* Ge1 Ir1 (R3̄m, No. 166): r2SCAN+SOC energy of formation -0.06 eV per atom [lab value: Ge1 Ir1 (Pnma): formation enthalpy -66.21 kJ/mol (direct synthesis calorimetry)]
* Ru3 Sc2 Si3 Zr1 (Amm2, No. 38): hybrid DFT (HSE06) energy of formation -1.10 eV per atom
* Al1 Ga1 O3 (Cm, No. 8): SevenNet-0 (machine-learned potential) energy of formation -2.45 eV per atom
* Hf1 Ru3 Zr2 (P4/mmm, No. 123): AM05 energy of formation -0.68 eV per atom
* ordered CaMgSn₀.₅Ge₀.₅ (Imma, No. 74): MACE-MPA-0 (machine-learned potential) energy of formation -0.54 eV per atom
* Cu1 Ge1 Ta1 (P6₃/mmc, No. 194): DFT (PBEsol) energy of formation -0.07 eV per atom
* In1 Ni2 Y1 (P6₃/mmc, No. 194): DFT (r2SCAN) energy of formation -0.41 eV per atom
* Al1 Mo1 (Cm, No. 8): DFT-LDA (remark: doubtful: it includes the strain energy of another functional's geometry) energy of formation -0.14 eV per atom
* ZnMoN2 (P63/mmc): hybrid DFT (HSE06) energy of formation -0.31 eV per atom
* Al2 Hf1 Pd1 (P4/mmm, No. 123): N12 energy of formation -0.57 eV per atom
* F6 Li1 Rh1 (R3̄, No. 148): DFT (r2SCAN) energy of formation -2.01 eV per atom
* Sc2HfRu2 (P-3m1): DFT (PBEsol) energy of formation -0.37 eV per atom
* W3MoRh2 (Fmm2): DFT (r2SCAN) energy of formation 0.18 eV per atom
* Al2 Ga2 N1 P3 (R3m, No. 160): PET-OMat-S (machine-learned potential) energy of formation -0.44 eV per atom
* C1 Mo3 N3 Nb1 (P3m1, No. 156): hybrid DFT (HSE06) (remark: doubtful: it includes the strain energy of another functional's geometry) energy of formation -0.54 eV per atom
* Ni1 Pt1 Zn1 Zr1 (I4̄m2, No. 119): MS-B86bl energy of formation -0.64 eV per atom